Simulation summary

Task: estimate the PBEsol result for Ti$_3$Ag [No. 221] ((001) biaxial strain, ε$_∥$ = +2%, ε$_⊥$ = 0).
Answer: density of states within about 0.2 eV of the Fermi energy 1.922 states/eV per atom, average v$_F$ 1.530 10⁵ m/s and DOS spin polarization near E$_F$ -7.97 %

Q: What does PBEsol give for ZnIn$_2$Se$_4$ [No. 82] (under biaxial strain of +1.5% in the (001) plane) (remark: doubtful)?
A: The ε$_s$ is 11.6.

Task: estimate the PBE result for Sn$_3$Ge$_2$Pb [No. 44].
Answer: density of states within about 0.2 eV of the Fermi energy 0.118 states/eV per atom

Q: What does RPBE give for a two-dimensional structure of Hf$_2$S$_3$Se (uniaxially strained in-plane by +1.5%, normal to a shortest lattice vector)?
A: The ionization energy is 6.05 eV.

Q: What does rSCAN give for FeSi-type MnSi (under biaxial strain of +3% in the (111) plane)?
A: The total magnetic moment per atom is 1.03 μB per atom.
As measured, unstrained MnSi (cubic B20, P213) has a saturation moment per atom of 0.2 μB (single crystal, SQUID magnetometry).

Q: What does PBE+U give for Li3Ti2VO6 [C2/m]?
A: The total magnetic moment per atom is 0.00 μB per atom.

Task: estimate the PBEsol result for CSi$_3$O$_8$ [No. 12].
Answer: m$_h$* (harmonic average over directions) 1.485 m_e

Q: What does PBEsol give for zinc-blende AlP [F-43m] (remark: without LO-TO splitting)?
A: The highest-frequency Γ mode without LO–TO splitting is 436 1/cm.
Measurements on it find a zone-centre TO phonon of 54.6 meV (300 K).